First-principles data

* Sb₃GaP₄ [Cm, No. 8]: vdW-DF-cx (remark: doubtful: it includes the strain energy of another functional's geometry) E_f 0.04 eV per atom
* AgCrS2 [R3m]: DFT-PBEsol atomic volume 17.4 Å³/atom [measured: volume = 17.93 Å³/atom (4 K, diffraction)]
* magnesium zinc oxide (MgZnO₂) [P3m1, No. 156], (0001) plane strained biaxially by -4.5%: GW (G0W0 from PBE) calculated minimum direct band gap 3.545 eV [measured: MgZnO2 (alloy, P63mc): band gap = 4.5 eV (film)]
* Fe₂Co₂Pd₃Ni intermetallic [P2/m, No. 10], (001) plane strained biaxially by +1.6%: PW91 DOS within ~0.2 eV of EF 0.941 states/eV per atom, spin polarisation of the electronic states near the Fermi level -70.15 %, largest local magnetic moment (spin contribution) 3.088 μ_B, E_strain 7.593 meV/atom, average in-plane stress (tensile positive) 5.392 GPa
* MgZn5O6 [C222], -1.5% uniaxial strain along [001]: SevenNet-0 (machine-learned potential) E_strain 0.429 meV/atom, uniaxial stress σ (positive in tension) -0.719 GPa
* Nb₅CN₄ [R-3m, No. 166], external pressure of 10 GPa: PET-MAD-S 1.6 (machine-learned potential) atomic volume 10.6 Å³/atom
* SiGe [Cm, No. 8], external pressure of 2 GPa: optB88-vdW calculated E_gap 0.00 eV [measured: Si0.5Ge0.5 (alloy, amorphous): optical gap = 1.45 eV (film, hydrogenated a-Si,Ge:H, about 50 at.% Ge, glow discharge, Tauc plot)]
* SnPbSi₂O₈ [Imm2, No. 44], external pressure of 5 GPa: HSE06@PBE calculated minimum direct band gap 3.257 eV
* InB₅N₄P₂ [Amm2, No. 38]: r²SCAN+D3(BJ) atomic volume 12.6 Å³/atom
* RbHgMnF6 [Imma]: PBE+U unit cell dimension a 7.384 Å, lattice constant b 7.947 Å, length of lattice vector c 10.33 Å
* W₇Mo intermetallic [C2/m, No. 12], (001) plane strained biaxially by +0.5%: EAM (force field) E_strain 1.354 meV/atom, average in-plane stress (tensile positive) 2.720 GPa
* CuNiSi₂O₆ [C2/c, No. 15]: PBE+U largest local magnetic moment (spin contribution) 1.810 μ_B
* L12 MgAg3 [Pm-3m]: EAM (force field) atomic volume 18.2 Å³/atom [measured: volume = 17.34 Å³/atom (diffraction)]
* cadmium aluminum indium telluride (CdAlInTe₄) [I-4, No. 82], external pressure of 3 GPa: DFT-PBEsol atomic volume 30.3 Å³/atom
* Zr3Ni5Si8 [Pmm2], at 2 GPa: DFT-PBE atomic volume 13.9 Å³/atom
* hafnium zirconium nitride (HfZr₅N₆) [P-6m2, No. 187]: DFT-PBE unit cell dimension a 3.180 Å, length of lattice vector c 16.44 Å, crystallographic density Dx 8.289 g/cc, mean NN distance 2.288 Å
* orthorhombic perovskite SrZrO₃ [Pnma, No. 62]: HSE06@PBE calculated minimum direct band gap 5.645 eV
* titanium tungsten silicide (TiWSi₄) [Amm2, No. 38], uniaxial [001] strain of -1.2%: MACE-MPA-0 (machine-learned potential) (remark: doubtful: it relaxed to a cell whose proportions differ from the given one's by over 8%) E_strain 0.745 meV/atom, uniaxial stress σ (positive in tension) -1.428 GPa
* TiWAl₂ intermetallic [Pmmm, No. 47], strained +2.25% in shear between [001] and [010]: DFT-PBEsol DOS within ~0.2 eV of EF 0.522 states/eV per atom, Fermi velocity averaged over the Fermi surface 4.179 10⁵ m/s, E_strain 2.886 meV/atom, τ_shear 2.674 GPa
* zirconium sulfide (ZrS₂) [I4₁/amd, No. 141]: LDA (VWN) (remark: doubtful: the gap is so narrow that the bands may be crossed or inverted) calculated minimum direct band gap 0.400 eV
* tetragonal Ta [P4₂/mnm, No. 136], (001) plane strained biaxially by -0.5%: SevenNet-0 (machine-learned potential) E_strain 0.551 meV/atom, average in-plane stress (tensile positive) -0.955 GPa
* SiO₂ [Fd-3m, No. 227], uniaxial [001] strain of -2.4%: non-SCC DFTB (tight binding) atomic volume 16.1 Å³/atom [measured: unstrained SiO2 (Fd-3m): volume = 15.04 Å³/atom (diffraction)]
* strontium copper tin selenide (SrCu₂SnSe₄) [Ama2, No. 40]: PET-OMAD-S (machine-learned potential) E_f -0.71 eV per atom
* hafnium tin oxide (HfSnO₄) [P-4m2, No. 115]: GW (G0W0 from PBE) calculated E_gap 2.85 eV